We ran r2SCAN meta-GGA on GaIr₂Ti (space group No. 139) and found that its volume is 14.3 Å3/atom.
We ran DFT (PBEsol) on TiCoGe (space group Pnma) and found that its volume is 13.4 Å3/atom.
When Ni₁₆Fe₆CoMn (space group No. 65) is calculated with PET-OMat-S (machine-learned potential), the volume is 11.1 Å3/atom.
When PbSn₂TeO₄Br₂ (space group No. 38) is calculated with HSE06 hybrid DFT, the volume is 20.0 Å3/atom.
When B-niobia (space group No. 15) is calculated with DFT (PBEsol), the volume is 12.0 Å3/atom. As measured, it has a volume of 11.91 Å³/atom (diffraction).
We ran PET-OMAD-S (machine-learned potential) on germanium ditelluride (space group No. 122) and found that its volume is 30.7 Å3/atom.
When Au2SnSb (space group R-3m) is calculated with PET-OMAD-S (machine-learned potential), the volume is 22.5 Å3/atom.
We ran DFT (PBEsol) on Ag2SnSSe2 (space group Cmc21) and found that its volume is 25.7 Å3/atom.
When MgLiAg₂Sc₄ (space group No. 38) is calculated with DFT (PBEsol), the volume is 20.2 Å3/atom.
When Zr₆GeSb₂ (space group No. 189) is calculated with r2SCAN meta-GGA, the volume is 21.9 Å3/atom.
When Sr4STe2Se (space group Cmmm) is calculated with MACE-MPA-0+D3(BJ) (machine-learned potential), the volume is 32.5 Å3/atom.
When RaCa2As2 (space group P-3m1) is calculated with DFT (PBEsol), the volume is 33.1 Å3/atom.
We ran PET-OMat-S (machine-learned potential) on Ga₂PdY₂ (space group No. 12) and found that its volume is 21.7 Å3/atom.
We ran DFT (PBEsol) on CdMgBaPAs (space group No. 36) and found that its volume is 24.5 Å3/atom.
We ran DFT (PBEsol) on SrPtZn (space group Pnma) and found that its volume is 21.1 Å3/atom.
We ran DFT (PBEsol) on Nb4N5 (space group I4/m) and found that its volume is 11.0 Å3/atom. As measured, it has a volume of 11.28 Å³/atom (diffraction).
When AlGa₃PAs₃ (space group No. 156) is calculated with r2SCAN+D4, the volume is 21.9 Å3/atom.
When AlVF₅ (space group No. 71) is calculated with DFT (PBEsol), the volume is 11.8 Å3/atom.
We ran r2SCAN meta-GGA on W₃Nb₅ (space group No. 65) and found that its volume is 17.0 Å3/atom.
We ran r2SCAN meta-GGA on Al₃ZnLa₃Si₂ (space group No. 189) and found that its volume is 22.5 Å3/atom.
We ran HSE06 hybrid DFT on In₂Ag₄SbAsSe₈ (space group No. 8) and found that its volume is 28.3 Å3/atom.
We ran MACE-MPA-0 (machine-learned potential) on zincblende tin carbide (space group No. 216) and found that its volume is 16.1 Å3/atom.
We ran r2SCAN meta-GGA on RbK3C4O4 (space group Amm2) and found that its volume is 16.9 Å3/atom.
When Ga₂AlWHf₂ (space group No. 12) is calculated with r2SCAN meta-GGA, the volume is 17.1 Å3/atom.
We ran r2SCAN meta-GGA on Pt₁₀Sc₂SiGe (space group No. 139) and found that its volume is 15.9 Å3/atom.
When Li2TiO3 (space group C2/c) is calculated with vdW-DF-cx, the volume is 8.7 Å3/atom.
When Sn₂Ir₂Ba (space group No. 70) is calculated with r2SCAN+D3(BJ), the volume is 25.0 Å3/atom.
When Sn₈Au₅Ag₃ (space group No. 12) is calculated with r2SCAN meta-GGA, the volume is 23.1 Å3/atom.
When ordered LuSe₀.₂₅S₀.₇₅ (space group No. 221) is calculated with HSE06 hybrid DFT, the volume is 20.1 Å3/atom.
We ran HSE06 hybrid DFT on Ga2Al5N7 (space group C2/m) and found that its volume is 8.5 Å3/atom.
We ran MACE-MPA-0 (machine-learned potential) on Sc3Cu2AgSe6 (space group P-31m) and found that its volume is 20.5 Å3/atom.
When MnAg4Pt4 (space group Cm) is calculated with DFT (PBEsol), the volume is 15.5 Å3/atom.